compound  space group  system  theory  result  expt.
rhombohedral ordered In0.5GaAl0.5O3  #146  -  SevenNet-0 (machine-learned potential)  bulk modulus 182 GPa  -
Ga3NAs2  P3m1  -  GGA-PBE  electronic DOS in a window of about ±0.2 eV centered on the Fermi energy 0.104 states/eV per atom; Voigt–Reuss–Hill shear modulus 34.97 GPa; VRH Young's modulus 90.44 GPa; c11 112.4 GPa; c12 58.09 GPa; c13 38.93 GPa  -
MnOF  Pnma  -  rev-vdW-DF2  average volume per atom 11 Å³ per atom  -
hexagonal NbN  #189  -  PET-OMAD-S (machine-learned potential)  formation energy per atom -1.3 eV per atom  NbN (phase not stated): formation enthalpy = -235.1 kJ/mol, or -1.218 eV/atom (298 K)
orthorhombic ZnGeN2  -  -  r2SCAN+SOC  theoretical band-gap energy 2.3 eV  band gap = 3.3 eV (approximate value)
SnO  -  2D form  MS2  ionization energy 5.7 eV  -
cubic La4BiSb3  #221  -2.25% uniaxial strain along [001]  r2SCAN+SOC  ΔE vs. the undeformed cell 7.484 meV per atom; uniaxial stress (+ tensile, − compressive) -3.188 GPa  -
hexagonal RbAlSiO4  #173  -  SevenNet-l3i5 (machine-learned potential)  formation energy per atom -2.8 eV per atom  -
osbornite (TiN)  -  +3% biaxial strain in the (110) plane  MACE-MPA-0 (machine-learned potential)  average volume per atom 10 Å³ per atom  unstrained TiN (Fm-3m): volume = 9.51 Å³/atom (diffraction)
tetragonal ordered SnSe0.5Te0.5  #123  +2.25% biaxial strain in the (100) plane  r2SCAN+rVV10  theoretical band-gap energy 0.0 eV  -
TaWTe4  -  2D form  DFT-LDA  electronic DOS in a window of about ±0.2 eV centered on the Fermi energy 0.708 states/eV per atom  -
monoclinic ZnN4H8Br2  #12  -  HSE06@PBE  theoretical lowest direct band-gap energy E_dir 5.835 eV  -
tetragonal MnFe2Pd3  #123  +3% shear strain between [001] and [100]  GGA-PBE  mean nearest-neighbour (NN) spacing 2.662 Å; shortest Mn–neighbor distance in the first coordination shell 2.693 Å; longest Mn–neighbour distance in the first coordination sphere 2.775 Å  -
rhombohedral IrV3O6  #160  +1.5% biaxial strain in the (0001) plane  GGA-PBE  average volume per atom 21 Å³ per atom  -
Li2TaNbO6  P4/m  at 6 GPa  GGA-PBE  unit-cell edge length a 5.341 Å; c 3.907 Å; density 5.718 g/cc; mean nearest-neighbour (NN) spacing 2.041 Å  -
trigonal NbMoSe2Te2  #156  -  rev-vdW-DF2  electronic DOS in a window of about ±0.2 eV centered on the Fermi energy 0.578 states/eV per atom  -